First-principles data

We ran PET-OMat-S (machine-learned potential) on Ni2Ti (#227) and found that its lowest optical phonon at the zone centre (negative if imaginary) is 37.68 cm⁻¹.
We ran PET-OMat-S (machine-learned potential) on BaSrSc4In2Ga2 (Amm2) (remark: without LO-TO splitting) and found that its highest zone-center phonon is 204 cm-1.
When Mg3Ni4Pd2Sb3 (#44) is calculated with DFT-HSE06, the volume is 15.2 Å³/atom.
When barium hexafluorozirconate (#225) is calculated with PET-MAD-S 1.6 (machine-learned potential), the shear modulus (Hill average) is 9.73 GPa, the Young's modulus (Hill average) is 27.11 GPa, the elastic constant C11 is 101.3 GPa, the elastic constant C12 is 12.79 GPa, the elastic constant C44 is 0.78 GPa and the Poisson's ratio (Hill average) is 0.393.
We ran DFT-HSE06 on HfZrIn (P4/nmm) and found that its lowest optical phonon at the zone centre (negative if imaginary) is 73.03 cm⁻¹.
When ordered Zr0.5Ti0.5As (#187) is calculated with DFT-r2SCAN, the lattice constant a is 3.741 Å, the lattice constant c is 12.45 Å, the density is 6.356 g/cm³ and the mean distance to the nearest neighbour is 2.619 Å.
When CdHgO4Zn2 (#160) is calculated with B1WC, the theoretical band gap is 0.26 eV.
When AgSi3Sr (#107) (+2.4% equibiaxial strain in (110), other strain components zero) is calculated with DFT-HSE06, the theoretical band gap is 0.00 eV.
When Cl6CsPbTl (#149) is calculated with DFT-PBEsol, the elastic constant C33 is 10.59 GPa, the elastic constant C44 is 5.22 GPa, the Poisson's ratio (Hill average) is 0.364, the longitudinal speed of sound in a polycrystal is 2.101 km/s, the transverse speed of sound in a polycrystal is 0.970 km/s and the elastic Debye temperature is 97.65 K.
When Co4FeGe3 (#123) is calculated with DFT-r2SCAN, the lowest optical phonon at the zone centre (negative if imaginary) is 60.51 cm⁻¹.
We ran DFT-r2SCAN on AsCu3S4 (#215) (under biaxial strain of +2% in the (111) plane) and found that its density of states within about 0.2 eV of the Fermi level is 0.323 states/eV per atom, its energy relative to the unstrained cell is 6.566 meV/atom and its mean in-plane stress, positive in tension is 2.678 GPa.
When strontium peroxide (#63) (ε_[100] = -3%, uniaxial) is calculated with DFT (LDA) (remark: without LO-TO splitting), the highest zone-center phonon is 927 cm-1. In the lab, unstrained SrO2 (I4/mmm) shows a highest zone-centre phonon of 865 cm⁻¹ (powder, Raman).